Computed values

Formula, Symmetry, System, Theory, Result, lab value
MgHe2TiF6, Fm-3m, -, SevenNet-l3i5 (machine-learned potential), min. optical phonon freq. at Γ (imag. as negative) 33.56 cm⁻¹, -
Ga4AlN2As3, R3m, -0.5% biaxial strain in the (0001) plane, rMS-RPBEl, DOS within ~0.2 eV of EF 0.102 states/eV per atom, -
GaAl2As3 (gallium aluminum arsenide), C2221, -, GFN1-xTB (tight binding), VRH shear modulus G 28.62 GPa; Hill Young's modulus EH 74.57 GPa; Voigt-Reuss-Hill Poisson ratio ν_VRH 0.303; empirical Vickers hardness estimate 4.321 GPa; polycrystalline longitudinal sound velocity 4.852 km/s; S-wave velocity of the polycrystalline material 2.580 km/s, -
HfPSe, Immm, -, optPBE-vdW, mean atomic volume 19.2 A^3/atom, -
SnCd2SSe2, P3m1, -, mTASK, theoretical Eg^dir 1.584 eV, -
Bi2GeTe4, C2/m, -, DFT (LDA), E_form -0.12 eV/atom, "Bi2GeTe4 (alloy, R-3m): formation enthalpy -114 kJ/mol (quantitative DTA)"
TaMoAsP, Imm2, -, DFT-PBEsol, resistivity ρ at 300 K 19.6 μΩ cm, -
Al3As2Sb, P31m, -, PET-OMat-S (machine-learned potential), bulk modulus 60 GPa, -